Computed values

compound	symmetry	system	theory	remark	result	experiment
Ca-La-Co compound CaLaCo4	#216	neutral calcium vacancy (VCa), supercell size: 24 atoms	r2SCAN+rVV10	-	near-Fermi-level density of states (DOS, window half-width ≈ 0.4 eV) 0.811 states/eV per atom; near-EF spin polarization -65.68 %; total magnetization of the cell 20.49 μ_B; largest local spin magnetic moment μ_spin 1.889 μ_B	-
Ni-Cu-Al compound NiCuAl3	#160	(11-20) facet, 4.2 Å thin film	r²SCAN	-	specific surface energy 1.54 J/m^2	-
Mg-Sc-Ru compound MgSc3Ru2	#123	iridium substitutional on ruthenium (IrRu), substituted fraction x = 1/8	r²SCAN	-	near-Fermi-level density of states (DOS, window half-width ≈ 0.4 eV) 0.492 states/eV per atom	-
Zn2Cd2Se3Te	#160	(11-20) facet, 6.3 Å thin film	r²SCAN	-	specific surface energy 0.36 J/m^2	-
orthorhombic NiMnGe	#62	(010) facet, 5.4 Å thin film	r²SCAN	-	total magnetic moment per atom 1.40 μB/atom	-
MoW4S6Te4	-	phosphorus substitutional on sulfur (PS) (site 2 of 6) in a sheet, substituted fraction x = 1/18	HSE	-	calculated widest band gap in the vicinity of the Fermi level 1.185 eV; calculated energy gap between occupied and unoccupied states 0.494 eV; total magnetization of the cell 1 μ_B; largest local spin magnetic moment μ_spin 0.229 μ_B	-
Nb2VAu2	I4/mmm	(001) surface, 7.6 Å film	mBEEF	-	specific surface energy 1.50 J/m^2	-
Ni2AlSiGe2	P1	-	HSEsol+SOC	doubtful: it includes the strain energy of another functional's geometry	E_mix (ref. Ni2AlGe3 and Ni2AlSi3, both C2221) 9.029 meV atom⁻¹	-
CuSr2O2ClBr	#107	lanthanum substitutional on strontium (LaSr) (site 1 of 2), substituted fraction x = 1/10	r²SCAN	-	lattice parameter a 3.985 Å; c 16.80 Å; average bond length at the dopant site (4 nearest neighbors) 2.420 Å; relative variation of the volume per atom 0.754 %	-
TaVRuAl	F-43m	(110) surface, 4.4 Å film	GGA-PBEsol	-	near-Fermi-level density of states (DOS, window half-width ≈ 0.2 eV) 1.099 states/eV per atom; near-EF spin polarization 26.04 %; largest local spin magnetic moment μ_spin 1.582 μ_B	-
Pt-Cu compound PtCu3	#194	-	r²SCAN	-	ΔHf -0.14 eV/atom	PtCu3 (Pm-3m): formation enthalpy -43.19 kJ/mol (powder, direct synthesis calorimetry)
Sr-Pd-Ag compound Sr7Pd2Ag2	#44	-	r2SCAN+SOC	-	near-Fermi-level density of states (DOS, window half-width ≈ 0.4 eV) 0.586 states/eV per atom	-
calcium cadmium mercury germanide Ca4Cd3HgGe4	#121	-	LDA	doubtful: it includes the strain energy of another functional's geometry	E_mix (ref. CaHgGe and CaCdGe, both P4/nmm) -3.100 meV atom⁻¹	-
ordered Mg0.5Cd0.5Te	#160	-	DD-r2SCANH	-	calculated widest band gap in the vicinity of the Fermi level 2.594 eV; calculated energy gap between occupied and unoccupied states 2.594 eV	-
ordered W1.5Mo1.5Al	#25	silicon substitutional on aluminum (SiAl) (site 1 of 2), substituted fraction x = 1/8	HSE	-	energy of substitution -0.24 eV	-
SrAuP	P213	K substituting for Sr, 1 in 8	HSE	doubtful: it includes the strain energy of another functional's geometry	energy of substitution 2.01 eV	-